Calculated properties

NbSnS2Se2 (#156), (0001) in-plane biaxial strain of +0.8%
functional: rev-vdW-DF2
density of states within about 0.2 eV of the Fermi energy: 0.436 states/eV per atom
strain-induced change in total energy: 1.319 meV/atom
average of the two in-plane principal stresses (tension taken as positive): 1.176 GPa

HfPtS2Se2, two-dimensional (2D) nanosheet
functional: r2SCAN
directional harmonic mean hole mass ⟨1/mh*⟩⁻¹: 0.359 m₀

hafnium silicate (#3)
functional: MACE-MPA-0 (machine-learned potential)
formation enthalpy: -3.18 eV atom⁻¹
lab value: HfSiO4 (I41/amd): formation enthalpy -2050 kJ/mol, or -3.542 eV/atom (powder, 298 K, drop solution calorimetry)

α-cobalt (#194), under biaxial strain of +3.6% in the (0001) plane, other dimensions fixed
functional: r2SCAN
remark: doubtful: the result may have an error that comes from the set-up or the analysis
lowest q = 0 optical phonon frequency ν_opt (minus sign if imaginary): -326.6 1/cm

AlB4N3Sb2 (#8)
functional: PBE
remark: doubtful: it includes the strain energy of another functional's geometry
formation enthalpy: -0.33 eV atom⁻¹

Fe2PdNi (P4/mmm), on the lattice of Fe2CoNi
functional: PBEsol
remark: doubtful
density of states within about 0.4 eV of the Fermi energy: 1.198 states/eV per atom
maximum local spin moment: 2.873 μB

ordered In0.5Ga0.5P0.5Sb0.5 (#25), (100) in-plane biaxial strain of +2.4%
functional: vdW-DF-cx
strain-induced change in total energy: 11.19 meV/atom
average of the two in-plane principal stresses (tension taken as positive): 2.634 GPa

ordered As2Se1.5S1.5, two-dimensional (2D) nanosheet, εxx = +4%, other strain components zero, x ∥ shortest lattice vector
functional: GLLB-SC
directional harmonic mean hole mass ⟨1/mh*⟩⁻¹: 0.677 m₀